First-principles data

Task: estimate the MGGAC result for Hf2CuRh (P4/mmm).
Answer: density of states within about 0.2 eV of the Fermi energy 0.922 states/eV per atom and Fermi velocity averaged over the Fermi surface 3.653 10⁵ m/s

Q: What does DFT-LDA give for CuCdSi (F-43m)?
A: The density of states within about 0.2 eV of the Fermi energy is 0.317 states/eV per atom and the Fermi velocity averaged over the Fermi surface is 10.54 10⁵ m/s.

Q: What does SOGGA give for Ga5P3As2 (I-4m2) (on the lattice of In5P3As2)?
A: The calculated band-gap energy is 0.00 eV.
As measured, unstrained GaAs0.4P0.6 (alloy, F-43m) has a band gap of 2.1 eV (300 K).

Q: What does HSE give for Cd4SSeTe2 (P-42m) (+4.5% shear strain between [001] and [100])?
A: The calculated band-gap energy is 1.27 eV.

Q: What does r²SCAN give for Rb3KBr4F4 (Amm2)?
A: The enthalpy of formation is -2.02 eV per atom.

Q: What does PET-OMat-S (machine-learned potential) give for Zr2TaGe6 (C222)?
A: The enthalpy of formation is -0.44 eV per atom.

Q: What does GGA-PBEsol give for LaNaTe2 (P-3m1)?
A: The lowest optical-branch frequency at the BZ center (negative for an imaginary mode) is 83.92 1/cm, the average lattice thermal conductivity at room temperature is 1.595 W/m·K, the in-plane (⊥ c) lattice thermal conductivity at room temperature is 1.949 W/m·K, the c-axis lattice thermal conductivity at room temperature is 0.889 W/m·K and the average lattice thermal conductivity of the isotopically pure crystal at room temperature is 1.605 W/m·K.

Task: estimate the SG4 result for orthorhombic TaLaO4 (ε_biax = +3% in the (100) plane).
Answer: total energy per atom referenced to zero strain 14.28 meV/atom and mean biaxial stress (tension positive) 5.640 GPa

Q: What does GGA-PBEsol give for Pb5Se4Te (R3m) (constrained to the Hg5Se4Te lattice)?
A: The lowest optical-branch frequency at the BZ center (negative for an imaginary mode) is -45.00 1/cm.

Task: estimate the rVV10 result for Sb3S2 (I4/mmm).
Answer: density of states within about 0.2 eV of the Fermi energy 0.352 states/eV per atom

Q: What does v2-sregTM give for LaGe2NbO8 (I-4m2)?
A: The electron band mass is 2.62 m_0.

Task: estimate the PET-MAD-S 1.6 (machine-learned potential) result for PbCd3SeTe3 (Pmm2).
Answer: volume per atom 36.3 A^3/atom